DFT results

Crystal	Space group	System	measured	Theory	Result
tetragonal CrGeSbO6	P42nm, no. 102	-	-	r²SCAN+U	crystallographic density D_x 6.15 g/cc; signed distance to the hull of all other phases (positive above) -1 meV/atom
tetragonal BaCu4VO17P4	P4212, no. 90	-	-	r²SCAN+U+rVV10	crystallographic density D_x 4.31 g/cc; signed distance to the hull of all other phases (positive above) -25 meV/atom
MnCoB	Fmmm	-	-	r2SCAN meta-GGA	modulus of rigidity 143 GPa; tensile modulus 346 GPa
trigonal Fe4MnTi	P3m1, no. 156	double counting: fixed, bands: pbesol, kelvin: 600	-	PBEsol+DMFT at 600 K with a fixed double counting	magnetic-ion PDOS normalized to the total DOS at the poorer DMFT gap edge (0 when the gap is absent or determined by a wide band) 0.00 %; site-averaged persistent magnetic moment μ_Mn in DMFT 3.13 Bohr magnetons
urea phase I (CH4ON2)	-	-	formation enthalpy -333.4 kJ/mol (298.15 K, oxygen-bomb combustion calorimetry)	r²SCAN+rVV10	E_f -0.57 eV/atom
GeSe	R-3m	-	GeSe (Pnma): formation enthalpy -50.3 kJ/mol, or -0.261 eV/atom (298.15 K, fluorine combustion calorimetry)	r2SCAN meta-GGA	E_f -0.23 eV/atom
monoclinic BeSr2O3	C2/c, no. 15	-	-	r2SCAN meta-GGA	E_f -2.90 eV/atom
tetragonal Ga2GeSe	I-42d, no. 122	compare: mixture	-	DFT (PBEsol)	band gap calculated with the PBEsol functional 0.33 eV
PbSnSe2	R-3m	-	-	r2SCAN meta-GGA	E_f -0.54 eV/atom
monoclinic Ba3Si2As4	C2/c, no. 15	-	-	r2SCAN meta-GGA	E_f -1.00 eV/atom
tetragonal Zn4Co5Mn	P4/mmm, no. 123	double counting: fixed, bands: r2scan, kelvin: 600	-	r²SCAN+DMFT at 600 K with a fixed double counting	magnetic-ion PDOS normalized to the total DOS at the poorer DMFT gap edge (0 when the gap is absent or determined by a wide band) 0.00 %; site-averaged persistent magnetic moment μ_Mn in DMFT 2.77 Bohr magnetons
cubic Cd7Zr (2 1 1)	Fm-3m, no. 225	-	-	r2SCAN meta-GGA	workfunction 3.83 eV
trigonal AlCo2	P-3m1, no. 164	-	-	r2SCAN meta-GGA	atomic volume 11.5 A^3/atom
orthorhombic Al2O3	Cmc21, no. 36	-	Al2O3 (phase not stated): cohesive energy 6.428 eV per atom	diffusion Monte Carlo on cohesion (with LDA's fixed nodes)	DMC cohesive energy 6.35 eV/atom
BaThTe4	C2/m	-	-	r²SCAN+rVV10	crystallographic density D_x 6.89 g/cc; signed distance to the hull of all other phases (positive above) 9 meV/atom; cohesive energy per atom 4.58 eV/atom; D(E_F) 0.09 per eV per atom
monoclinic Cu2GeS3	Cc	-	-	r²SCANh	magnetization M 0.00 μB/atom